First-principles data

[PBE+D3(BJ)] TaWS2Se2 [P-6m2], under biaxial strain of -1.5% in the (0001) plane: atomic volume = 19 A^3/atom
[PBE] YSc6N7 [C2/m]: atomic volume = 12 A^3/atom
[PBE] MgIn2GeO6 [P-6m2], external pressure of 16 GPa: atomic volume = 11 A^3/atom
[PBEsol] Ga2NSb [P-4m2]: atomic volume = 18 A^3/atom
[PET-OMat-S (machine-learned potential)] intermetallic Cd5Sn [R32]: atomic volume = 24 A^3/atom
[MACE-MPA-0+D3(BJ) (machine-learned potential)] thallium gallium disulfide [P3m1]: atomic volume = 25 A^3/atom
[MACE-MPA-0 (machine-learned potential)] L10 PtCo [P4/mmm] (remark: not the ground state): atomic volume = 14 A^3/atom; vs experiment: volume 13.34 Å³/atom (diffraction)
[r2SCAN] barium strontium titanium oxide Ba2SrTi3O9 [Cm], under biaxial strain of -0.5% in the (001) plane: atomic volume = 13 A^3/atom